formula, symmetry, case, theory, remark, result, observed
ZrAl2N, Cmmm, -, PBEsol, without LO-TO splitting, maximum zone-center phonon frequency (no LO-TO splitting) 531 cm⁻¹, -
intermetallic NbMo7, P4/mmm, at 20 GPa, PBEsol, -, V/N 14.6 Å³ per atom, -
ordered In0.875Ga0.125P0.625Sb0.375, R3m, +1.5% biaxial strain in the (0001) plane, HSE06, -, strain-induced change in total energy 4.838 meV atom⁻¹; mean in-plane stress (negative in compression) 1.785 GPa, -
Mg4SnS2Se3, R-3m, -, PET-OMat-S (machine-learned potential), -, lowest Γ-point phonon frequency excluding acoustic modes (imaginary reported as negative) 51.96 cm⁻¹, -
In2NP, R3m, at 8 GPa, r2SCAN, -, D(E) averaged from about 0.2 eV below to about 0.2 eV above EF 0.093 states/eV per atom, -
Y4SeS2, R-3m, -, LDA, -, D(E) averaged from about 0.2 eV below to about 0.2 eV above EF 0.579 states/eV per atom, -
C22H25Br2NO2S2Pb, P-1, -, HSE06+D3(BJ), doubtful: the cell isn't fully relaxed, computed E_gap 2.58 eV, -
lithium nickel gallium oxide LiNi2Ga3O8, Cm, -, PBE+U, -, heat of formation -1.79 eV atom⁻¹, -
B8P6SbAs, Amm2, "-3.6% uniaxial strain along [001], other dimensions held", GFN1-xTB (tight binding), -, electron effective mass m* 0.50 mₑ, -
yttrium gallium aluminum silicide Y2GaAl4Si, Amm2, -1.5% biaxial strain in the (001) plane, PBEsol, -, D(E) averaged from about 0.2 eV below to about 0.2 eV above EF 0.202 states/eV per atom; mean in-plane stress (negative in compression) -1.290 GPa, -
InSeBr, P21/m, -, vdW-DF3-opt1, -, heat of formation -0.77 eV atom⁻¹, -
intermetallic Au9Li, Pmmm, -, r2SCAN, -, compression modulus 134 GPa, -
RaP2O6, P-31m, -, HSE06, -, second-order elastic constant C33 248.6 GPa; second-order elastic constant C44 46.65 GPa; Poisson's ratio (Voigt–Reuss–Hill average) 0.274; polycrystalline longitudinal sound velocity 6.654 km s⁻¹; vt (polycrystal) 3.711 km s⁻¹; elastic-constant Debye temperature TD 536.4 K, -
SrSbAsO6, P312, -, LDA, -, V/N 13.2 Å³ per atom, -
gold sulfide AuS, C2/m, -, HSE06+D3(BJ), -, computed E_gap 1.00 eV, -
calcium copper zinc oxide CaCu2Zn3O6, P31m, -, LDA, doubtful: it includes the strain energy of another functional's geometry, heat of formation -1.57 eV atom⁻¹, -
lutetium gallium oxide LuGaO3, Pm-3m, -, vdW-DF-C09, -, electron effective mass m* 0.47 mₑ, -
intermetallic Cu3Pb, Pmmn, -, r2SCAN, -, lattice parameter along the a axis 4.210 Å; lattice parameter b 5.490 Å; unit-cell parameter c 5.379 Å; ρ 10.63 g/cm^3; average distance from each atom to its closest neighbor 2.571 Å; shortest interatomic distance involving Pb 2.834 Å, -
C2H9N4O4Bi, Cc, -, SevenNet-0+D3(BJ) (machine-learned potential), without LO-TO splitting, maximum zone-center phonon frequency (no LO-TO splitting) 3337 cm⁻¹, -
strontium tungsten oxide Sr3WO6, Fm-3m, -, r2SCAN, -, computed E_gap 3.23 eV, -
AgSb2F12, P-1, -, rVV10, -, V/N 14.5 Å³ per atom, volume = 14.65 Å³/atom (diffraction)
CdSn4S5, I4/mmm, -, HSE06, -, "computed direct gap Eg,dir 1.012 eV", -
AgHgInTe3, Cm, -, LDA, -, heat of formation -0.13 eV atom⁻¹, -
Cd2Sn2SiO8, C2/m, at 10 GPa, r2SCAN, -, V/N 11.7 Å³ per atom, -